crystal & space group & system & method & remark & result & expt. \\
\hline
Si2CGe & P3m1 & neutral Ge-on-Si antisite (site 1 of 6), 36-atom cell & PBEsol & - & average displacement of first-nearest-neighbor atoms away from the defect site 0.051 Å; maximum displacement of a host atom from its unrelaxed position 0.070 Å & - \\
rock-salt HfN & - & (001)-oriented surface, film 9.0 angstroms in thickness & r2SCAN & doubtful: it includes the strain energy of another functional's geometry & surface energy σ 1.7 J m-2 & - \\
Sn4Se7S & R3m & - & PET-MAD-S 1.6 (machine-learned potential) & - & polycrystalline shear modulus in the Voigt-Reuss-Hill approximation 23.01 GPa; E$_{VRH}$ 57.87 GPa; maximum zone-centre vibrational frequency of the computational cell 284.5 1/cm; enthalpy of mixing ΔH$_{mix}$ from the Fd$\bar{3}$m end members SnS$_{2}$ and SnSe$_{2}$ 2.807 meV/atom; Poisson's ratio from the Hill-averaged bulk and shear moduli 0.257; polycrystalline longitudinal elastic wave velocity v$_{l}$ 3.573 km s⁻¹ & - \\
TaW3 & Fm-3m & - & PBEsol & - & length of lattice vector a 6.360 Å; theoretical density 18.92 g/cm3; mean NN distance 2.754 Å; shortest nearest-neighbor distance 2.754 Å & - \\
Li2CdSnS4 & Pmn21 & - & PBE & - & average volume per atom 24 Å3/atom & volume 22.48 Å³/atom (296 K, diffraction) \\
PdNiSi$_{2}$ (palladium nickel silicide) & Pmn2$_{1}$, no. 31 & (010)-oriented surface, film 16.1 angstroms in thickness & PBEsol & - & surface energy σ 1.9 J m-2 & - \\
Bi$_{2}$Sb$_{2}$SeTe$_{5}$ & Cm, no. 8 & neutral bismuth vacancy (VBi) (site 2 of 2), 30-atom simulation cell, with respect to the elemental phases & r2SCAN+D3(BJ) & - & E$_{form}$ 2.4 eV & - \\
MgGeO$_{3}$ ilmenite & - & (0001)-oriented surface, film 13.9 angstroms in thickness & HSE06@PBE & - & electron affinity χ 1.8 eV & - \\
ordered AgBr$_{0.5}$I$_{0.5}$ & R3m, no. 160 & (11$\bar{2}$0)-oriented surface, film 6.7 angstroms in thickness & PBEsol & - & calculated minimum direct band gap 1.904 eV & - \\
CoFe intermetallic & R$\bar{3}$m, no. 166 & - & PBE & - & max. atomic spin moment m$_{s}$ 2.775 Bohr magnetons; direction-averaged Drude plasma frequency 6.371 eV; bare in-plane plasma frequency ω$_{p}$,ab 6.364 eV; c-axis Drude plasma frequency 6.385 eV; direction-averaged resistivity scaling figure of merit (ρ$_{0λ}$) 7.635 10⁻¹⁶ Ω m²; bulk resistivity × MFP, basal plane 7.653 10⁻¹⁶ Ω m² & CoFe (Pm-3m): ordered moment 2.9 μB (for Fe) \\
Pb$_{2}$SnS$_{2}$Se & P3m1, no. 156 & (11$\bar{2}$0)-oriented surface, film 4.3 angstroms in thickness & HSE06@PBE & - & calculated minimum direct band gap 2.161 eV & - \\
C & Ia-3 & (001) surface, 4.5 Å film, hydrogen-capped & LDA & - & E$_{vac}$ − E$_{VBM}$ 4.2 eV & - \\